Calculations on ordered AlSb0.6As0.4 (Cm) with HSE06 yield a lattice constant a of 13.98 Å, a lattice constant b of 4.225 Å, a lattice constant c of 10.35 Å, a density of 4.054 g/cm³, a mean distance to the nearest neighbour of 2.547 Å and a β of the conventional cell of 119.5 °.

Calculations on CuPtAg4 (C2/m) with LDA yield an elastic Debye temperature of 252.0 K.

With PBEsol0, we obtain for rhombohedral BiFeO3 (R3c) (-2% biaxial strain in the (0001) plane) a net magnetic moment of 0.0 μB/atom. In experiments on BiFeO3 (perovskite), the saturation moment per atom is 0.01 μB (in a saturating field, 5 K, weak ferromagnetism of canted antiferromagnet, epitaxial film, SQUID magnetometry).

With r²SCAN, we obtain for PdAuAgIn (I-4m2) (-3.6% biaxial strain in (100), no Poisson relaxation) (remark: without LO-TO splitting) a highest zone-center phonon frequency of 197 cm-1.

With HSE06, we obtain for BeCd2ZnTe4 (R3m) (+2% (0001) biaxial strain) a calculated smallest direct gap of 1.879 eV, an energy relative to the unstrained cell of 5.950 meV/atom and a mean in-plane stress, positive in tension of 1.532 GPa.

With r²SCAN, we obtain for Li7O2I3 (I4/mmm) (remark: without LO-TO splitting) a highest zone-center phonon frequency of 602 cm-1.

Calculations on ZnSe (R3m) (+1% (0001) biaxial strain) with Stillinger-Weber (force field) (remark: without LO-TO splitting) yield a highest zone-center phonon frequency of 334 cm-1. Measurements on unstrained ZnSe (zinc blende, F-43m) find a highest zone-centre phonon of 205 cm⁻¹ (powder, 300 K, Raman scattering).

Calculations on MoAu5 (P2/m) with MACE-MPA-0 (machine-learned potential) yield a volume of 18 Å³/atom.

With PBEsol, we obtain for V2CuCS2 (P3m1) a bulk modulus of 176 GPa.

Calculations on γ-MoC (P-6m2) with PBEsol yield a density of states within about 0.2 eV of the Fermi level of 0.209 states/eV per atom and a mean Fermi velocity of 5.795 10⁵ m/s.

Calculations on Sr2Ca (I4/mmm) with OFR2 yield a formation energy of 0.0 eV/atom.

With r2SCAN+D3(BJ), we obtain for AsNO (P3_2) (remark: doubtful: it includes the strain energy of another functional's geometry) a formation energy of -0.2 eV/atom.

With HSEsol, we obtain for WPd2 (Immm) (+1% (001) biaxial strain) a calculated band gap of 0.0 eV.

Calculations on BaPt3Ga4 (P4/mmm) with HSE06 yield a formation energy of -0.8 eV/atom.

With GW (G0W0@r2SCAN), we obtain for NaAg2GaCl6 (R3) a calculated smallest direct gap of 4.386 eV.

With HISS, we obtain for Pt3Cu (P4/mmm) a calculated band gap of 0.0 eV.

With rVV10, we obtain for HgAlSBr (P3m1) a calculated smallest direct gap of 2.060 eV.

With LDA, we obtain for K2MgCl2I2 (I4/mmm) a hole mass (harmonic mean over directions) of 1.053 m_e.

Calculations on Cd2HgSeTe2 (P3m1) with r²SCAN (remark: doubtful: the gap is so narrow that the bands may be inverted) yield a hole mass (harmonic mean over directions) of 0.089 m_e.

With PBEsol, we obtain for PtGe2 (Pnnm) (keeping the PtSi2 lattice) a density of states within about 0.2 eV of the Fermi level of 0.316 states/eV per atom, a Drude plasma energy (mean over directions) of 4.324 eV and a resistivity times mean free path, ρλ (mean over directions) of 16.25 10⁻¹⁶ Ω m².

With PBEsol, we obtain for LaInTe2 (R3m) a volume of 36 Å³/atom.

Calculations on ZrCuSi2 (P4/nmm) (on the lattice of ZrCuGe2) with HSE06 (remark: without LO-TO splitting) yield a highest zone-center phonon frequency of 319 cm-1.

Calculations on Pt2PdAl (P4/mbm) with SevenNet-0 (machine-learned potential) (remark: doubtful: it relaxed to a cell whose proportions differ from the given one's by over 8%) yield a shear modulus (Hill average) of 42.33 GPa, a Young's modulus (Hill average) of 118.0 GPa, an elastic constant C11 of 260.8 GPa, an elastic constant C12 of 130.3 GPa, an elastic constant C13 of 172.0 GPa and an elastic constant C33 of 199.1 GPa.

With r²SCAN, we obtain for WC-type HfS (-2.4% (11-20) biaxial strain) a volume of 17 Å³/atom.